First-principles data

EAM (force field) run on W3Fe5 in P4/mmm (remark: without LO-TO splitting) finished: highest Γ-point phonon frequency = 265 cm⁻¹
PET-OMAD-S (machine-learned potential) run on Cu2AlInSe4 in I-4 finished: transverse wave speed cT in a polycrystalline solid = 2.060 km s⁻¹, Debye temperature (elastic) = 243.4 K
PBEsol run on Ag2Al3 in I4/mmm, on the lattice of Ru2Al3 finished: ρ × λ parallel to the c axis = 8.785 10⁻¹⁶ Ω m²
r2SCAN run on MnP in Cmcm finished: ρ = 6.297 g/cm³, average nearest-neighbor distance ⟨dNN⟩ = 2.217 Å, lattice parameter a = 2.939 Å, unit-cell edge length b = 7.832 Å, length of lattice vector c = 3.936 Å, average distance from the Mn site to its 7 nearest neighbors = 2.361 Å [measured: MnP (Pnma): density = 5.71 g/cm³]
HISS run on PtIr2CuAl4 in P4mm finished: density of electronic states g(E) within roughly 0.2 eV on either side of the Fermi level = 0.194 states/eV per atom
SG4 run on Cd6Se3TeS2 in P31m finished: max. Γ phonon freq. (computed cell) = 275.0 cm⁻¹, ΔE_mix vs. P3m1 Cd2SeTe and P3m1 Cd2SeS = -4.126 meV per atom
PET-OMat-S (machine-learned potential) run on W3Si4 in I4/mmm, +1.12% shear strain between [110] and [001] (remark: without LO-TO splitting) finished: highest Γ-point phonon frequency = 414 cm⁻¹
PBEsol run on Ba2SrAs2 in P-3m1 finished: cell volume per atom = 35.2 A^3/atom
HSE06 run on Mo2Rh in Cmme finished: computed E_gap = 0.00 eV
PBEsol run on Al3P2As in Imm2 finished: cell volume per atom = 21.2 A^3/atom
HSE06 run on wurtzite MgSe in P63mc, -1.5% biaxial strain in the (10-10) plane (remark: without LO-TO splitting) finished: highest Γ-point phonon frequency = 296 cm⁻¹
LDA run on Ba3CaFe2Se9 in P3m1 (remark: not the ground state) finished: net magnetization = 0.00 μB/atom
PBEsol run on TaZn5 in P-62m finished: density of electronic states g(E) within roughly 0.2 eV on either side of the Fermi level = 0.535 states/eV per atom, GH = 58.04 GPa, Hill-averaged Young's modulus = 150.2 GPa, elastic tensor component C11 = 176.9 GPa, elastic tensor component C12 = 102.0 GPa, elastic tensor component C13 = 80.27 GPa
PBEsol run on Mg3PbSe4 in Pmmm finished: lowest Γ-point phonon frequency excluding acoustic modes (imaginary reported as negative) = 46.92 cm⁻¹
WC run on L12 NbCo3 in Pm-3m (remark: without LO-TO splitting) finished: highest Γ-point phonon frequency = 267 cm⁻¹
LDA run on As5P3 in P3m1 (remark: doubtful: it relaxed to a cell whose proportions differ from the given one's by over 8%) finished: formation energy per atom = 0.10 eV/atom
r2SCAN run on HfZrO4 in Pc, -0.5% biaxial strain in the (001) plane finished: strain energy Es = 0.768 meV per atom, half-trace of the in-plane stress tensor (compression negative) = -2.200 GPa
rVV10 run on vulcanite CuTe, +1.5% biaxial strain in the (001) plane (remark: doubtful) finished: density of electronic states g(E) within roughly 0.2 eV on either side of the Fermi level = 0.436 states/eV per atom, average Fermi velocity = 6.116 10⁵ m/s
rVV10 run on TaMoSe3Te in P3m1 finished: elastic tensor component C33 = 53.73 GPa, elastic tensor component C44 = 10.19 GPa, Poisson's ratio (Voigt–Reuss–Hill average) = 0.271
r2SCAN run on In2AlBAs4 in Amm2 finished: cell volume per atom = 23.0 A^3/atom
r2SCAN run on LiCd2GaO4 in I-42m finished: conduction-band effective mass = 0.25 m₀
r2SCAN run on Be4TeO3 in P-43m finished: formation energy per atom = -1.58 eV/atom
SOGGA11 run on InAl4N2As3 in R3m, on the lattice of InAl4N2P3 finished: computed E_gap = 0.00 eV
WC run on B2NP in P3m1, +1.5% biaxial strain in the (11-20) plane finished: cell volume per atom = 9.0 A^3/atom
MACE-MPA-0 (machine-learned potential) run on BaAuO2 in P63/mmc, +1.12% shear strain between [0001] and [11-20] finished: lowest Γ-point phonon frequency excluding acoustic modes (imaginary reported as negative) = 28.09 cm⁻¹
r2SCAN run on Mg3N2 in R-3c, +1% uniaxial strain along [0001] finished: strain energy Es = 0.666 meV per atom, applied uniaxial stress (σ > 0 for tension) = 1.900 GPa
PBEsol run on zinc-blende SiGe in F-43m (remark: without LO-TO splitting) finished: highest Γ-point phonon frequency = 407 cm⁻¹ [measured: Si0.5Ge0.5 (diamond-type random alloy, Fd-3m): highest zone-centre phonon = 490 cm⁻¹ (film, 300 K, Raman scattering)]
r²SCAN+rVV10 run on LaPbO2Cl in P21/m finished: directionally averaged hole effective mass (harmonic mean) = 1.526 m₀
PBEsol run on tetragonal BaWO4, +2% biaxial strain in the (001) plane (remark: without LO-TO splitting) finished: highest Γ-point phonon frequency = 913 cm⁻¹ [measured: unstrained BaWO4 (scheelite, tetragonal, I41/a): highest zone-centre phonon = 924 cm⁻¹ (powder, Raman)]
PET-OMat-S (machine-learned potential) run on TaW3Ru2 in Cmmm finished: lowest Γ-point phonon frequency excluding acoustic modes (imaginary reported as negative) = -31.37 cm⁻¹
HSE06 run on Cd2Hg2SeS3 in C2 finished: computed direct band gap = 1.047 eV
PBEsol run on GaAl3SbAs3 in R3m finished: cell volume per atom = 24.2 A^3/atom